[DFT (r2SCAN)] double perovskite Ca₃WO₆: lattice constant a = 5.527 Å, lattice constant b = 5.814 Å, lattice constant c = 9.693 Å, cell angle β = 124.47 degrees [measured: a = 5.54, b = 5.79 Å (powder XRD, on the paper's own axes)]
[BEEF-vdW] rock-salt CsF: lattice constant a = 6.211 Å [measured: a = 6.01 Å (cF8)]
[r2SCAN+D4] rock-salt EuTe: lattice constant a = 6.532 Å [measured: a = 6.598 Å (298.15 K)]
[HSEsol] CaB₃O₃(OH)₅·4H₂O (space group P2₁/c, no. 14): lattice constant a = 8.248 Å, lattice constant b = 11.937 Å, lattice constant c = 10.472 Å, cell angle β = 114.33 degrees